Computed values

* PtAu in P4/mmm, 1 + 1 superlattice: rSCAN isotropically averaged Drude plasma energy 7.057 eV, Drude ħω_p (ab-plane component) 7.312 eV, bare c-axis plasma frequency ω$_{p}$,c 6.517 eV, bulk resistivity × MFP, directional mean 8.085 10⁻¹⁶ Ω m², ρλ figure of merit for basal-plane transport 7.341 10⁻¹⁶ Ω m², (ρλ)_c 10.14 10⁻¹⁶ Ω m²
* TiS2, sheet, two layers, turned 180°, S over Ti: LDA vacuum work function 6.06 eV
* BaP$_{2}$ in P6/mmm, no. 191: GGA-PBE volume per atom 24.7 Å3/atom
* WS2, sheet: LDA (VWN) calculated electronic band gap 1.90 eV
* LaTaO4 in C2/c: GGA-PBE volume per atom 14.1 Å3/atom; vs expt.: LaTaO4 (Cmc21): volume = 13.63 Å³/atom (diffraction)
* WSTe, two-dimensional (2D) nanosheet, 2L, θ = 180°, S atop W: GGA-PBE (remark: doubtful: the gap is so narrow that the bands may be crossed or inverted) calculated electronic band gap 0.07 eV
* VLi$_{2}$Se$_{2}$ in Fmm2, no. 42: SevenNet-l3i5 (machine-learned potential) E$_{f}$ -0.80 eV/atom
* BiSbSeTe$_{2}$, two-dimensional (2D) nanosheet: PBE+D3 (remark: doubtful) electron affinity (EA) 4.33 eV
* InS, two-dimensional (2D) nanosheet: revPBE+D3(BJ) ionization potential 6.37 eV
* GeC, two-dimensional (2D) nanosheet: GGA-PBE (remark: doubtful: it includes the strain energy of another functional's geometry) E$_{f}$ 0.83 eV/atom
* PtSe$_{2}$, two-dimensional (2D) nanosheet, parallel bilayer, Se-on-Pt stacking: LDA ionization potential 5.36 eV
* cubic BaPbO3 in Pm-3m: r²SCAN calculated electronic band gap 0.00 eV
* GaInB$_{2}$P$_{2}$Sb$_{2}$ in P3m1, no. 156, m/n superlattice, m = 1, n = 1: LDA density 5.366 g/cm^3, ⟨d$_{NN}$⟩ 2.161 Å, unit-cell edge length a 3.782 Å, c 12.78 Å, average distance d$_{avg}$ from Ga to the 4 nearest atoms 2.409 Å, average distance d$_{avg}$ from In to the 4 nearest atoms 2.525 Å
* VSiC$_{2}$ in P6$_{3}$mc, no. 186: GGA-PBE density of electronic states g(E) within roughly 0.4 eV on either side of the Fermi level 0.542 states/eV per atom
* CdZnSeTe in R3m: PET-OMat-S (machine-learned potential) E$_{f}$ -0.56 eV/atom
* Ga$_{2}$Al$_{2}$P$_{3}$As in Amm2, no. 38, m/n superlattice, m = 1, n = 1: GW (G₀W₀@PBE) (remark: doubtful: the step to a band edge, which was taken from another method's bands, may not hold here) calculated electronic band gap 2.04 eV
* wurtzite MgSe in P63mc: r²SCAN directionally averaged hole effective mass (harmonic mean) 0.556 m0
* TiMn$_{2}$Co$_{4}$Sb in P4/mmm, no. 123, m/n superlattice, m = 1, n = 1: PET-OMat-S (machine-learned potential) E$_{f}$ -0.20 eV/atom
* AlScBi$_{2}$O$_{6}$ in R3m, no. 160, m/n superlattice, m = 1, n = 1: GGA-PBEsol m$_{e}$* 0.39 m0
* Sr$_{2}$Ba$_{2}$TeSe$_{3}$ in P4/mmm, no. 123, m/n superlattice, m = 1, n = 1: PBE+D3 m$_{e}$* 0.39 m0
* Rb2Au6P2IBr in P3m1, 1 + 1 superlattice: SevenNet-l3i5 (machine-learned potential) K$_{0}$ 12 GPa
* ordered In$_{0.5}$Ga$_{0.5}$Se, two-dimensional (2D) nanosheet, 2L, θ = 180°, Se atop In: PBE+D3(BJ) (remark: doubtful) ionization potential 5.76 eV
* GeSSe, two-dimensional (2D) nanosheet, double layer, interlayer rotation 180°, Se–Se eclipsed across the interface: PBEsol+D3(BJ) (remark: doubtful) vacuum work function 6.00 eV
* tetragonal rutile VO$_{2}$: GGA-PBE calculated electronic band gap 0.00 eV; vs expt.: VO2 (P21/c): band gap = 0.6 eV
* ordered LiCl$_{0.5}$Br$_{0.5}$ in Pmc2$_{1}$, no. 26: PET-OMat-S (machine-learned potential) volume per atom 23.2 Å3/atom
* AlBN$_{2}$ in P3m1, no. 156: GGA-PBEsol E$_{f}$ -1.07 eV/atom
* Sn2SeS in Pmc21: r²SCAN m$_{e}$* 0.21 m0
* TaSSe, two-dimensional (2D) nanosheet, 2L, θ = 180°, Se atop S: r²SCAN (remark: doubtful) vacuum work function 5.86 eV
* BiSbTe3, sheet: LDA (VWN) calculated direct band gap 1.005 eV
* NiPtCoFe in Pmmm, no. 47: PET-OMat-S (machine-learned potential) E$_{f}$ -0.15 eV/atom
* Al$_{2}$B$_{2}$N$_{2}$AsP in P3m1, no. 156, m/n superlattice, m = 2, n = 2: GGA-PBE calculated electronic band gap 0.34 eV
* RuFeBi$_{2}$O$_{6}$ in R3, no. 146, m/n superlattice, m = 2, n = 2: GGA-PBEsol (remark: doubtful) density 9.175 g/cm^3, ⟨d$_{NN}$⟩ 2.073 Å, unit-cell edge length a 5.617 Å, c 26.66 Å, average distance d$_{avg}$ from Ru to the 6 nearest atoms 2.022 Å, average distance d$_{avg}$ from Fe to the 6 nearest atoms 2.043 Å